When MgIn2GeN4 (I-42m, #121) is calculated with r2SCAN meta-GGA, the m_e* is 0.14 m_e.
We ran r2SCAN+rVV10 on Sn2PtSe6 (P-3m1, #164) and found that its elastic constant C33 is 26.27 GPa, its elastic constant C44 is 10.48 GPa and its VRH Poisson's ratio is 0.254.
We ran mBEEF on Hf2FeCo6 (C2/m, #12) (biaxially strained by +3% in the (010) plane) and found that its density of electronic states g(E) within roughly 0.2 eV on either side of the Fermi level is 0.732 states/eV per atom, its spin polarization P close to the Fermi level is -33.54 % and its largest on-site spin moment is 2.431 Bohr magnetons.
When COS (carbon oxysulfide) (R3m, #160) (P = 1.5 GPa) is calculated with rev-vdW-DF2, the m_e* is 1.42 m_e.
When CsMg3ZnPAs2 (Pmm2) (-1.5% biaxial strain in the (010) plane) is calculated with r2SCAN meta-GGA, the strong-absorption onset (α = 10 μm⁻¹) is 2.752 eV, the R(589 nm) is 27.33 %, the real part of the complex refractive index at 589 nm is 3.184, the extinction coefficient κ (λ = 589 nm) is 0.139, the real part of the complex refractive index at 193 nm is 1.202 and the extinction coefficient κ (λ = 193 nm) is 2.127.
When ordered Co2Si0.5Ge0.5 (Pmc2_1, #26) (keeping the Ru4SiGe lattice) is calculated with DFT (PBEsol), the net spin moment is 0.53 Bohr magnetons per atom.
We ran r2SCAN meta-GGA on HfMo7 (P4/mmm) and found that its density of electronic states g(E) within roughly 0.2 eV on either side of the Fermi level is 0.492 states/eV per atom.
When AgSbTe2 (silver antimony telluride) (Amm2, #38) is calculated with r2SCAN meta-GGA, the density of electronic states g(E) within roughly 0.2 eV on either side of the Fermi level is 0.370 states/eV per atom and the ⟨v_F⟩ is 6.316 10⁵ m/s.
We ran MACE-MPA-0+D3(BJ) (machine-learned potential) on CaTe2O5 (C2/c) and found that its lowest q = 0 optical phonon frequency ν_opt (minus sign if imaginary) is 28.81 cm⁻¹.
When MgSnS3 (C2/c, #15) is calculated with r2SCAN meta-GGA, the cell volume per atom is 22.9 Å^3/atom.
We ran DFT (PBEsol) on IrNi7 (Fm-3m, #225) and found that its density of electronic states g(E) within roughly 0.2 eV on either side of the Fermi level is 1.801 states/eV per atom, its spin polarization P close to the Fermi level is -47.82 %, its Hill shear modulus is 111.1 GPa, its polycrystalline Young's modulus (Hill) is 289.1 GPa, its elastic constant C11 is 334.7 GPa and its elastic constant C12 is 195.9 GPa.
We ran DFT (PBEsol) on LaSmRh4Si4 (Cmmm, #65) and found that its density of electronic states g(E) within roughly 0.2 eV on either side of the Fermi level is 1.264 states/eV per atom and its spin polarization P close to the Fermi level is 65.05 %.
We ran rev-vdW-DF2 on SnSiTe3 (P-31m, #162) (biaxially strained by +1.5% in the (0001) plane) and found that its cell volume per atom is 31.7 Å^3/atom.
We ran DFT (PBEsol) on LiCN (lithium cyanide) (Pmmn, #59) and found that its formation energy from the elements is -0.18 eV atom⁻¹. Measurements on LiCN (Pnma) find a formation enthalpy of -121 kJ/mol.
We ran r2SCAN+rVV10 on Nb4Ru4CN3 (Pmm2, #25) and found that its cell volume per atom is 12.0 Å^3/atom.
We ran MACE-MPA-0+D3(BJ) (machine-learned potential) on Li2SrSe2 (P-3m1) and found that its B_0 is 42 GPa.
We ran r2SCAN+D3(BJ) on Ag2TeCl6 (R3, #146) (R3 atomic arrangement with 33% mixed pairs) (remark: doubtful: a label or description may not fit the structure that was computed) and found that its cell volume per atom is 25.9 Å^3/atom.
We ran SG4 on CaPbTe2 (P4/mmm) and found that its cell volume per atom is 32.3 Å^3/atom.
When GaGeBi2 (Fm-3m, #225) is calculated with r2SCAN meta-GGA, the formation energy from the elements is 0.36 eV atom⁻¹.
We ran PET-OMat-S (machine-learned potential) on Mo5Ru3Ni2 (Cm, #8) and found that its lowest q = 0 optical phonon frequency ν_opt (minus sign if imaginary) is -110.4 cm⁻¹.
When ZrAu7 (Fm-3m) is calculated with PET-OMat-S (machine-learned potential), the cell volume per atom is 18.3 Å^3/atom.
We ran HSE06 hybrid DFT on MgAg2GeS4 (I-42m, #121) and found that its formation energy from the elements is -0.62 eV atom⁻¹.
When TaNi4Al5 (P4/mmm) (+1.5% biaxial strain in the (001) plane) is calculated with MACE-MPA-0 (machine-learned potential), the cell volume per atom is 13.0 Å^3/atom.
We ran r2SCAN meta-GGA on ordered LaAs2O4Br0.5Cl0.5 (I4/mmm, #139) and found that its reciprocal of the direction-averaged inverse hole effective mass is 0.988 m_e.
We ran HSE12s on InAl3AsPSb2 (I212121) and found that its calculated E_g is 1.64 eV.
We ran PET-OMat-S (machine-learned potential) on a free-standing 2D crystal of PuI3 (plutonium triiodide) and found that its formation energy from the elements is -1.28 eV atom⁻¹.
We ran HSE06 hybrid DFT on ordered W2.5Mo0.5Ni (P-4m2, #115) and found that its calculated E_g is 0.00 eV.
We ran r2SCAN meta-GGA on HgSe (mercuric selenide) (P6_3/mmc, #194) and found that its cell volume per atom is 29.4 Å^3/atom. As measured, HgSe (F-43m) has a volume of 28.15 Å³/atom (diffraction).
When SbTlF6 (R-3, #148) is calculated with r2SCAN meta-GGA, the elastic constant C11 is 15.58 GPa, the elastic constant C12 is 9.46 GPa, the elastic constant C13 is 5.87 GPa, the elastic constant C33 is 10.02 GPa and the elastic constant C44 is 4.46 GPa.
We ran PET-OMat-S (machine-learned potential) on Ir5Pd (P4/mmm) and found that its formation energy from the elements is 0.04 eV atom⁻¹.
We ran MACE-MPA-0 (machine-learned potential) on W5VN6 (P3m1, #156) and found that its cell volume per atom is 11.5 Å^3/atom.
We ran HSE06+D3 on C6Br4O6Ru2 (C2/m, #12) (under +3.6% shear between [100] and [010]) (remark: doubtful) and found that its reciprocal of the direction-averaged inverse hole effective mass is 5.099 m_e.